First-principles data

When TaPt2S2Se4 in P3m1 is calculated with DFT-HSE06, the density of electronic states g(E) within roughly 0.2 eV on either side of the Fermi level is 0.188 states/eV per atom.
We ran DFT-r2SCAN on CoNi6Cu5 in Immm and found that its density of electronic states g(E) within roughly 0.4 eV on either side of the Fermi level is 0.926 states/eV per atom, its spin polarization near the Fermi level is -61.49 % and its maximum local spin moment is 2.162 μB.
We ran DFT-HSE06 on CdH12TeO9 in R3 and found that its V/N is 9.8 Å^3/atom.
We ran DFT-PBEsol on Pt2Co5Ni3 in P3m1 and found that its V/N is 11.6 Å^3/atom.
We ran HSE06+BSE on GeH3F2NOS in P-1 (at 0.5 GPa) and found that its electron–hole binding energy of the lowest direct excitonic state is 2.381 eV, its energy of the first bright exciton is 4.843 eV and its 589 nm refractive index with excitonic contributions included is 1.677.
When a sheet of ordered NbS1.5Te0.5 (ε_xx = +1.6%, other strain components zero, x ∥ shortest lattice vector) is calculated with mBEEF (remark: doubtful), the work function is 6.14 eV.
When LaMnNP in P4/nmm (biaxial ε_∥ = +3%, (001) plane) is calculated with DFT-HSE06, the net magnetic moment μ is 0.45 μB per atom.
We ran HSE12s on CaCu2Al in R-3m (on the lattice of BaCu2Al) and found that its calculated E_gap is 0.00 eV.
When NbPt2Al in Fm-3m (in the NbRu2Al lattice) is calculated with DFT (LDA), the density of electronic states g(E) within roughly 0.2 eV on either side of the Fermi level is 0.755 states/eV per atom and the mean magnitude of the group velocity on the Fermi surface is 4.681 10⁵ m/s.
We ran PET-OMat-S (machine-learned potential) on Pt2ZnGe2 in P-3m1 and found that its lowest ω_opt(Γ) (< 0 if imaginary) is 56.64 cm^-1.
We ran r²SCAN+SOC on Ba2NiO2F2 in I4/mmm and found that its density of electronic states g(E) within roughly 0.2 eV on either side of the Fermi level is 0.257 states/eV per atom, its maximum local spin moment is 1.051 μB and its maximum absolute m_orb over all atomic sites is 0.105 μB.
We ran SCAN on YVO4 in I41/amd (+1% biaxial strain in the (100) plane) and found that its m_h* (harmonic average over directions) is 4.236 mₑ.
When ordered Pt2CuIn0.5Ga0.5 in I4/mmm is calculated with DFT-r2SCAN, the ΔE_f is -0.45 eV/atom.
As measured, unstrained W (Pm-3n) has a volume of 16.42 Å³/atom (diffraction). When W in Pm-3n (-2% uniaxial strain along [111]) is calculated with DFT-PBEsol, the V/N is 15.8 Å^3/atom.
When TaNb5C6 in R32 (biaxial ε_∥ = -1%, (0001) plane) is calculated with DFT-PBEsol, the density of electronic states g(E) within roughly 0.4 eV on either side of the Fermi level is 0.416 states/eV per atom, the elastic strain energy is 4.857 meV per atom and the ⟨σ_∥⟩ (tension positive) is -5.996 GPa.
We ran DFT-PBEsol on Na2PdNiO4 in P2/m (magnetic configuration: parallel) and found that its density of electronic states g(E) within roughly 0.4 eV on either side of the Fermi level is 0.353 states/eV per atom, its spin polarization near the Fermi level is 27.39 % and its maximum local spin moment is 1.382 μB.
We ran DFT-HSE06 on ordered MoIn0.5Ga0.5O4 in Imm2 (sheared by +1.5% between the [001] and [010] axes) and found that its net magnetic moment μ is 0.17 μB per atom.
We ran PET-OMat-S (machine-learned potential) on CeNiSi in P63/mmc and found that its V/N is 18.7 Å^3/atom.
We ran MS-PBEl on TiV2Ga3 in Cmmm and found that its ΔE_f is -0.39 eV/atom.
Experiment gives unstrained ZnO (P63mc) a volume of 11.90 Å³/atom (293 K, diffraction). When zinc oxide (ZnO) in P3m1 (biaxial ε_∥ = +2.4%, (0001) plane) is calculated with rigid-ion Morse (force field), the V/N is 11.9 Å^3/atom.
We ran DFT-HSE06 on In2CF2 in P-3m1 and found that its calculated E_gap is 0.39 eV.
We ran r²SCAN+D3(BJ) on V2Sn3S6Se4 in P3m1 (+3% [11-20] uniaxial strain) and found that its V/N is 22.4 Å^3/atom.
We ran PET-MAD-S 1.6 (machine-learned potential) on SrPdCu4 in P-6m2 and found that its V/N is 16.2 Å^3/atom.
We ran MS2 on ScNbO4 in I41/a (remark: doubtful: it includes the strain energy of another functional's geometry) and found that its relative energy vs. the P-4m2 polymorph is -127.4 meV per atom.